Calculated properties

Task: estimate the TM result for wurtzite boron phosphide in P6₃mc, no. 186 (+1.5% biaxial strain in the (10-10) plane).
Answer: average volume per atom 11.8 Å^3/atom
Measurements on unstrained BP (F-43m) find a volume of 11.77 Å³/atom (diffraction).

Task: estimate the PET-OMat-S (machine-learned potential) result for AgCuHgSiS4 in I-4 (remark: without LO-TO splitting).
Answer: highest-frequency Γ mode without LO–TO splitting 476 cm⁻¹

Q: What does WC give for Zr₄AuAlN₂ in P6̄m2, no. 187?
A: The computed E_g is 0.00 eV.

Task: estimate the optB88-vdW result for TiMo₂Co in Imm2, no. 44.
Answer: density of states within about 0.2 eV of the Fermi energy 1.007 states/eV per atom, avg. Fermi velocity v_F 2.918 10⁵ m/s, spin polarization ratio near the Fermi energy -6.03 % and largest atomic spin magnetic moment 1.093 μB